Computed values

Experiment gives CdP2 (Pna21) a volume of 23.07 Å³/atom (diffraction).
Q: What does DFT-LDA give for alpha-cadmium diphosphide?
A: The mean atomic volume is 22 Å^3/atom.

Q: What does DFT (r2SCAN) give for Y₈Si₅C (I4̄)?
A: The mean atomic volume is 23 Å^3/atom.

Q: What does hybrid DFT (HSE06) give for BaCuP (P63/mmc)?
A: The mean atomic volume is 24 Å^3/atom.

Q: What does DFT (r2SCAN) give for Cs₂BaCaZnSe₄ (Cm)?
A: The mean atomic volume is 37 Å^3/atom.

Experimentally, PbO (P4/nmm) has a volume of 19.67 Å³/atom (182 K, diffraction).
Task: estimate the vdW-DF-cx result for lead(II) oxide (P2₁3) (remark: doubtful: this method may have relaxed the cell to another structure than the given one).
Answer: mean atomic volume 19 Å^3/atom

Task: estimate the DFT (PBEsol) result for ScNiC₂ (P4/nmm).
Answer: mean atomic volume 10 Å^3/atom

When Pt3In (Pm-3m) is measured, the volume is 15.86 Å³/atom (diffraction).
Q: What does vdW-DF3-opt1 give for L12 Pt3In (Pm-3m)?
A: The mean atomic volume is 16 Å^3/atom.

Q: What does DFT-LDA give for ordered In₀.₂Ga₀.₂Al₀.₆N (R3m)?
A: The mean atomic volume is 11 Å^3/atom.

Q: What does DFT (PBEsol) give for MgNi₂In (P4/mmm)?
A: The mean atomic volume is 14 Å^3/atom.

Q: What does vdW-DF2 give for NbPd₄ (I4/m)?
A: The mean atomic volume is 17 Å^3/atom.

Q: What does vdW-DF3-opt2 give for LaYSeTe (R3m)?
A: The mean atomic volume is 28 Å^3/atom.

As measured, PtB (P63/mmc) has a volume of 9.91 Å³/atom (diffraction).
Q: What does DFT (PBEsol) give for PtB (P-3m1)?
A: The mean atomic volume is 11 Å^3/atom.

Q: What does vdW-DF3-opt1 give for strontium orthogermanate (P2₁/m) (under 4 GPa pressure)?
A: The mean atomic volume is 15 Å^3/atom.

Q: What does MACE-MPA-0 (machine-learned potential) give for YMoO4 (C2/c)?
A: The mean atomic volume is 13 Å^3/atom.

Q: What does OFR2 give for Sr₂CaSe₃ (P3̄m1)?
A: The mean atomic volume is 28 Å^3/atom.

Task: estimate the DFT (PBEsol) result for HfV₂O₄ (Imma).
Answer: mean atomic volume 10 Å^3/atom